DFT results

HSE06 predicts that orthorhombic Ba4BiS2 [Cmcm, orthorhombic] has a calculated least direct gap of 0.33 eV.
r2SCAN+rVV10 gives C12H8Cl2FeN4 [P21/c] a calculated least direct gap of 0.97 eV.
HSE06 predicts that tetragonal NaInGeTe4 [I-4, tetragonal] has a calculated least direct gap of 1.95 eV, a calculated band gap with spin-orbit coupling of 1.32 eV and a calculated least direct gap with spin-orbit coupling of 1.83 eV.
r2SCAN+U predicts that monoclinic KFeTi2O6 [C2/c, monoclinic] has a calculated least direct gap of 3.21 eV.
HSE06 gives trigonal RbTlZnF6 [P312, trigonal] a calculated least direct gap of 5.28 eV, a calculated band gap with spin-orbit coupling of 5.16 eV and a calculated least direct gap with spin-orbit coupling of 5.28 eV.
HSE06 predicts that β-Tl2TeO3 has a calculated least direct gap of 3.12 eV, a calculated band gap with spin-orbit coupling of 3.00 eV and a calculated least direct gap with spin-orbit coupling of 3.02 eV.
HSE06 predicts that AcTh2GeN5 [I4/mcm] has a calculated least direct gap of 2.78 eV, a calculated band gap with spin-orbit coupling of 2.70 eV and a calculated least direct gap with spin-orbit coupling of 2.79 eV.
HSE06 predicts that orthorhombic Cs2MgTiS4 [Fddd, orthorhombic] has a calculated least direct gap of 3.29 eV and a calculated band gap with spin-orbit coupling of 3.29 eV.
HSE06 gives trigonal KCoZnH6 [P312, trigonal] a calculated least direct gap of 4.14 eV and a calculated band gap with spin-orbit coupling of 3.20 eV.
HSE06 gives triclinic Gd3NCl6 [P-1, triclinic] a calculated least direct gap of 4.98 eV.
HSE06 gives orthorhombic K2Na3SiP3 [Pnma, orthorhombic] a calculated least direct gap of 1.56 eV and a calculated band gap with spin-orbit coupling of 1.52 eV.
HSE06 predicts that orthorhombic SrSiN2 [Pna2_1, orthorhombic] has a calculated least direct gap of 4.33 eV and a calculated band gap with spin-orbit coupling of 4.32 eV. Experimentally, SrSiN2 (P21/c) has an optical gap of 4.2 eV (roughly, at an unstated temperature) and a band gap of 4.2 eV (powder, diffuse reflectance).
HSE06 predicts that orthorhombic C10H8N6Se2Zn [Cmce, orthorhombic] has a calculated least direct gap of 3.10 eV and a calculated band gap with spin-orbit coupling of 2.97 eV.
HSE06 gives orthorhombic U3O6S2 [Amm2, orthorhombic] a calculated least direct gap of 1.48 eV.
HSE06 predicts that hexagonal KBiZn4O7 [P6_3mc, hexagonal] has a calculated least direct gap of 1.52 eV, a calculated band gap with spin-orbit coupling of 1.55 eV and a calculated least direct gap with spin-orbit coupling of 1.55 eV.
HSE06 predicts that monoclinic Cs3TlO3 [C2/m, monoclinic] has a calculated least direct gap of 3.11 eV, a calculated band gap with spin-orbit coupling of 3.06 eV and a calculated least direct gap with spin-orbit coupling of 3.11 eV.
HSE06 gives orthorhombic TlCrCl3 [Pnma, orthorhombic] a calculated least direct gap of 2.69 eV and a calculated band gap with spin-orbit coupling of 2.65 eV.
HSE06 predicts that monoclinic Na3OsO4 [P2/c, monoclinic] has a calculated least direct gap of 2.85 eV.
HSE06 predicts that monoclinic AuAsP2O8 [C2/m, monoclinic] has a calculated least direct gap of 3.19 eV, a calculated band gap with spin-orbit coupling of 2.75 eV and a calculated least direct gap with spin-orbit coupling of 2.87 eV.
HSE06 gives orthorhombic ordered RaSe0.25S0.75 [Cmmm, orthorhombic] a calculated least direct gap of 3.19 eV, a calculated band gap with spin-orbit coupling of 2.98 eV and a calculated least direct gap with spin-orbit coupling of 2.98 eV.
HSE06 predicts that cubic SrCaAgSb [F-43m, cubic] has a calculated least direct gap of 0.24 eV, a calculated band gap with spin-orbit coupling of 0.16 eV and a calculated least direct gap with spin-orbit coupling of 0.19 eV.
HSE06 predicts that monoclinic KTl5Cl6 [C2/m, monoclinic] has a calculated least direct gap of 3.51 eV, a calculated band gap with spin-orbit coupling of 3.27 eV and a calculated least direct gap with spin-orbit coupling of 3.28 eV.
HSE06 gives monoclinic MnIBr [P2_1/c, monoclinic] a calculated least direct gap of 3.58 eV and a calculated band gap with spin-orbit coupling of 3.53 eV.
r2SCAN gives orthorhombic RhAsSe [Pca2_1, orthorhombic] a calculated least direct gap of 1.54 eV.
r2SCAN+rVV10 predicts that monoclinic SrLaCuTe3 [P2_1/m, monoclinic] has a calculated least direct gap of 0.62 eV and a calculated band gap with spin-orbit coupling of 0.56 eV.
r2SCAN+rVV10 predicts that hexagonal GdScH2Cl4 [P-6m2, hexagonal] has a calculated least direct gap of 3.41 eV.
HSE06 gives tetragonal Zn3P2S8 [P-4n2, tetragonal] a calculated least direct gap of 3.46 eV and a calculated band gap with spin-orbit coupling of 3.46 eV. Measurements on it find a band gap of 3.12 eV (optical).
HSE06 predicts that triclinic FeIn2Te3Se [P1, triclinic] has a calculated least direct gap of 1.87 eV and a calculated band gap with spin-orbit coupling of 1.72 eV.
r2SCAN+rVV10 gives monoclinic K2PmSmS4 [P2/m, monoclinic] (remark: 4f levels left out) a calculated least direct gap of 2.54 eV.
HSE06 predicts that monoclinic Cr2VI6 [C2/m, monoclinic] has a calculated least direct gap of 1.81 eV and a calculated band gap with spin-orbit coupling of 1.64 eV.
r2SCAN gives monoclinic Tc(SeO3)2 [P2_1/c, monoclinic] a calculated least direct gap of 1.73 eV.
HSE06 gives K2HgGeO4 [I-4] a calculated least direct gap of 3.02 eV, a calculated band gap with spin-orbit coupling of 2.90 eV and a calculated least direct gap with spin-orbit coupling of 2.99 eV.